Si5C2Ge3 (Cm)
functional: PET-OMat-S (machine-learned potential)
remark: without LO-TO splitting
top zone-centre optical mode: 727 cm^-1

Zn4S3Te (R3m), -3% uniaxial strain along [0001]
functional: Stillinger-Weber (force field)
remark: without LO-TO splitting
top zone-centre optical mode: 461 cm^-1

CaAuBi (P63mc), with the lattice vectors of CaAuSb
functional: r2SCAN meta-GGA
remark: without LO-TO splitting
top zone-centre optical mode: 204 cm^-1

ScPt5Al2 (I4/mmm)
functional: DFT (PBEsol)
remark: without LO-TO splitting
top zone-centre optical mode: 362 cm^-1

Rb2HgZnF6 (Fm-3m)
functional: PET-MAD-S 1.6 (machine-learned potential)
remark: without LO-TO splitting
top zone-centre optical mode: 495 cm^-1

Ru3Al5 (Cmm2)
functional: PET-MAD-S 1.6 (machine-learned potential)
remark: without LO-TO splitting
top zone-centre optical mode: 405 cm^-1

ordered YFe2Si1.5Ge0.5 (Amm2), +2.4% equibiaxial strain in (001)
functional: r2SCAN meta-GGA
remark: without LO-TO splitting
top zone-centre optical mode: 411 cm^-1

1T-PdS2 (P-3m1)
functional: r2SCAN+rVV10
remark: without LO-TO splitting
top zone-centre optical mode: 328 cm^-1
measured: PdS2 (Pbca): highest zone-centre phonon = 482 cm⁻¹ (film, 10 nm, polarized Raman)

Ca2CdIBr5 (Cm), [010] axis strained by +2.4%, remaining dimensions unchanged
functional: r2SCAN+D3(BJ)
remark: without LO-TO splitting
top zone-centre optical mode: 232 cm^-1

magnesium telluride (R3m), -1% equibiaxial strain in (0001)
functional: r2SCAN meta-GGA
remark: without LO-TO splitting
top zone-centre optical mode: 278 cm^-1

tantalum(II) oxide (R-3m), P = 4 GPa
functional: r2SCAN meta-GGA
remark: without LO-TO splitting
top zone-centre optical mode: 368 cm^-1

monoclinic indium orthotantalate, -1% equibiaxial strain in (001)
functional: PET-OMat-S (machine-learned potential)
remark: without LO-TO splitting
top zone-centre optical mode: 793 cm^-1
measured: unstrained InTaO4 (P2/c): highest zone-centre phonon = 829 cm⁻¹ (powder, Raman scattering)

ordered CdS0.6Se0.4 (I-4m2)
functional: r2SCAN meta-GGA
remark: without LO-TO splitting
top zone-centre optical mode: 281 cm^-1

PbSi4C (Imm2), -3.6% uniaxial strain along [010], other dimensions held
functional: PET-OMat-S (machine-learned potential)
remark: without LO-TO splitting
top zone-centre optical mode: 586 cm^-1

YZnAsO (R-3m)
functional: MACE-MPA-0 (machine-learned potential)
remark: without LO-TO splitting
top zone-centre optical mode: 399 cm^-1

ordered Ta0.25Nb0.75Mo (Pmmm)
functional: DFT (PBEsol)
remark: without LO-TO splitting
top zone-centre optical mode: 256 cm^-1

NiPd5 (Cmmm)
functional: PET-OMat-S (machine-learned potential)
remark: without LO-TO splitting
top zone-centre optical mode: 215 cm^-1

B20 manganese silicide
functional: PET-OMat-S (machine-learned potential)
remark: without LO-TO splitting
top zone-centre optical mode: 460 cm^-1
measured: highest zone-centre phonon = 452 cm⁻¹ (single crystal, 17 K, Raman scattering)

Sc2ZrIn (P4/mmm), +2% equibiaxial strain in (001)
functional: r2SCAN meta-GGA
remark: without LO-TO splitting
top zone-centre optical mode: 214 cm^-1

hexagonal-diamond germanium
functional: DFT-LDA
remark: without LO-TO splitting
top zone-centre optical mode: 299 cm^-1
measured: highest zone-centre phonon = 299 cm⁻¹ (4-layer polytype, powder, Raman)

Pb2GaNbO6 (P4/mmm)
functional: DFT (PBEsol)
remark: without LO-TO splitting
top zone-centre optical mode: 715 cm^-1

B2 ruthenium monoaluminide (Pm-3m), -0.75% equibiaxial strain in (110)
functional: vdW-DF3-opt2
remark: without LO-TO splitting
top zone-centre optical mode: 330 cm^-1

Li2GaBSe4 (I-4), with the lattice vectors of Li2GaBS4
functional: r2SCAN meta-GGA
remark: without LO-TO splitting
top zone-centre optical mode: 647 cm^-1

fluorite-type PtSn2 (Fm-3m), +2.4% equibiaxial strain in (110)
functional: DFT (PBEsol)
remark: without LO-TO splitting
top zone-centre optical mode: 144 cm^-1